DFT results

crystal; symmetry; functional; remark; result; experiment
CsFePaN3; P21/m; r2SCAN; -; "theoretical least direct gap 0.89 eV; theoretical band gap with spin-orbit coupling 0.80 eV"; -
LiCdTeI; R3m; HSE06; -; "theoretical least direct gap 2.31 eV; theoretical band gap with spin-orbit coupling 2.03 eV; theoretical least direct gap with spin-orbit coupling 2.03 eV"; -
Rb3PrBi2Se6; C2/m; HSE06; 4f levels left out; theoretical least direct gap 2.62 eV; -
Li2TlCuCl4; Cmcm; HSE06; -; "theoretical least direct gap 3.63 eV; theoretical band gap with spin-orbit coupling 2.76 eV; theoretical least direct gap with spin-orbit coupling 3.39 eV"; -
NaTlPu2Cl8; P2/m; HSE06; -; theoretical least direct gap 3.41 eV; -
Np2H2IBr3; P3m1; HSE06; -; theoretical least direct gap 3.21 eV; -
Cs2PdAs2; Cmcm; HSE06; -; "theoretical least direct gap 1.78 eV; theoretical band gap with spin-orbit coupling 1.40 eV"; -
Ba6Co5O15; P1; HSE06; -; theoretical least direct gap 2.56 eV; -
Fr2PbI2Cl2; I4/mmm; r2SCAN+rVV10; -; "theoretical least direct gap 2.75 eV; theoretical band gap with spin-orbit coupling 1.86 eV; theoretical least direct gap with spin-orbit coupling 1.86 eV"; -
CdV2O(PO4)2; Pnma; r2SCAN+U; -; theoretical least direct gap 1.11 eV; -
KNa2BiCl6; R3; HSE06; -; "theoretical least direct gap 5.13 eV; theoretical band gap with spin-orbit coupling 4.01 eV; theoretical least direct gap with spin-orbit coupling 4.01 eV"; -
Ba5Sb2O9(O2); C2/c; HSE06; -; "theoretical least direct gap 4.60 eV; theoretical band gap with spin-orbit coupling 4.60 eV; theoretical least direct gap with spin-orbit coupling 4.60 eV"; -
Ba2Y3Si2O8F5; Pba2; HSE06; -; "theoretical least direct gap 6.70 eV; theoretical band gap with spin-orbit coupling 6.70 eV"; -
K3Pb2PaO6; P-3m1; HSE06; -; "theoretical least direct gap 4.02 eV; theoretical band gap with spin-orbit coupling 3.66 eV; theoretical least direct gap with spin-orbit coupling 3.82 eV"; -
CaMgSnAs2; Cmc21; HSE06; -; "theoretical least direct gap 1.36 eV; theoretical band gap with spin-orbit coupling 1.24 eV; theoretical least direct gap with spin-orbit coupling 1.34 eV"; -
Rb5As2Br2; Cmce; r2SCAN+rVV10; -; theoretical least direct gap 0.23 eV; -
C19H16N4O; Cc; HSE06; -; "theoretical least direct gap 3.66 eV; theoretical band gap with spin-orbit coupling 3.66 eV"; -
C10H9ClCuN2O5; C2/m; HSE06; -; theoretical least direct gap 3.45 eV; -
SbO(PO4); C2/c; HSE06; -; "theoretical least direct gap 4.84 eV; theoretical band gap with spin-orbit coupling 4.84 eV; theoretical least direct gap with spin-orbit coupling 4.84 eV"; -
PdAuF6; P21/c; HSE06; -; theoretical least direct gap 2.11 eV; -
Magnéli phase V9O17; -; HSE06; -; theoretical least direct gap 1.04 eV; -
InTiTaO6; P-31c; r2SCAN; -; "theoretical least direct gap 3.33 eV; theoretical band gap with spin-orbit coupling 3.12 eV"; -
Ba3La4O9; R3; HSE06; -; "theoretical least direct gap 4.38 eV; theoretical band gap with spin-orbit coupling 4.33 eV"; -
C12H8CuN4S2; C2/c; HSE06; -; theoretical least direct gap 3.00 eV; -
K2ZnS2; Ibam; r2SCAN+rVV10; -; theoretical least direct gap 3.30 eV; band gap = 3.9 eV (powder, diffuse reflectance)
C16H14CdN4O2Se2; P21/c; HSE06; -; "theoretical least direct gap 3.51 eV; theoretical band gap with spin-orbit coupling 3.40 eV"; -
SrHo2S4; Pnma; HSE06; 4f levels left out; theoretical least direct gap 2.70 eV; -
Fr3AlH6; Fm-3m; HSE06; -; "theoretical least direct gap 3.70 eV; theoretical band gap with spin-orbit coupling 2.92 eV; theoretical least direct gap with spin-orbit coupling 3.71 eV"; -
BaTe3O8; C2/c; HSE06; -; "theoretical least direct gap 4.09 eV; theoretical band gap with spin-orbit coupling 4.04 eV; theoretical least direct gap with spin-orbit coupling 4.06 eV"; -
MnIn2CrO6; P1; HSE06; -; theoretical least direct gap 2.78 eV; -
Y5Nb2O12; C2/m; HSE06; -; theoretical least direct gap 1.73 eV; -
Na3BS3; C2/c; HSE06; -; "theoretical least direct gap 3.76 eV; theoretical band gap with spin-orbit coupling 3.64 eV"; -